We ran r²SCAN on hexagonal ordered K₀.₅Li₀.₅BeAs (P6₃/mmc, No. 194) and found that its computed band gap is 1.6 eV. When tetragonal Li₂MnO₄Si (I4̄2m, No. 121) is calculated with r²SCAN, the volume is 10 Å³ per atom. In the lab, Li2MnO4Si (Pmn21) shows a volume of 10.52 Å³/atom (295 K, diffraction). We ran r2SCAN+U on orthorhombic CaF₅Mn (Immm, No. 71) (remark: the magnetic order is undecided) and found that its net moment is 0.6 μB per atom. When tetragonal N₂O₂PTa (I4₁md, No. 109) is calculated with r2SCAN+rVV10, the density is 7.42 g/cm³, the energy above competing phases is 17 meV/atom and the cohesive energy is 6.33 eV/atom. We ran HSE on trigonal Br₆Na₂Pt (P3̄1m, No. 162) and found that its computed least direct gap is 2.29 eV. When tetragonal NbNi₂Si₂ (I4/mmm, No. 139) is calculated with r²SCAN, the density is 6.93 g/cm³, the energy above competing phases is 43 meV/atom, the cohesive energy is 5.61 eV/atom and the states at Fermi level is 0.50 per eV per atom. When monoclinic CsCuNaS₃ (C2/m, No. 12) is calculated with r²SCAN, the energy of formation is -0.8 eV per atom. We ran r²SCAN on Pr5Ru3Al2 (I213) (remark: 4f moments left out) and found that its net moment is 0.0 μB per atom. We ran HSE on monoclinic Cd₃MgNaP₃ (P2₁/m, No. 11) and found that its computed band gap is 1.0 eV. We ran r2SCAN+rVV10 on monoclinic B₄Bi₂O₉ (C2, No. 5) and found that its density is 5.98 g/cm³, its energy above competing phases is 76 meV/atom and its cohesive energy is 5.92 eV/atom. We ran r2SCAN+U on triclinic Fe₃MnNiO₈V (P1̄, No. 2) and found that its density is 5.15 g/cm³. When orthorhombic In₂Pt₃TeZr₃ (Imm2, No. 44) is calculated with GGA-PBE, the computed band gap is 0.7 eV. When hexagonal BF₄Na (P6₂22, No. 180) is calculated with r²SCAN, the density is 2.23 g/cm³, the energy above competing phases is 10 meV/atom and the cohesive energy is 4.97 eV/atom. In the lab, BF4Na (orthorhombic, Cmcm) shows a density of 2.47 g/cm³ (293 K). When monoclinic P₂PbSe₆Tl (Pc, No. 7) is calculated with r²SCAN, the density is 5.88 g/cm³, the energy above competing phases is 37 meV/atom, the cohesive energy is 2.99 eV/atom and the states at Fermi level is 0.57 per eV per atom. When cubic BiCa₆O₂Pb (Fm3̄m, No. 225) is calculated with r²SCAN, the net moment is 0.0 μB per atom. When CaSiN2 (P41212) is calculated with HSE, the volume is 12 Å³ per atom. Measurements on CaSiN2 (Pbca) find a volume of 12.11 Å³/atom (150 K, diffraction).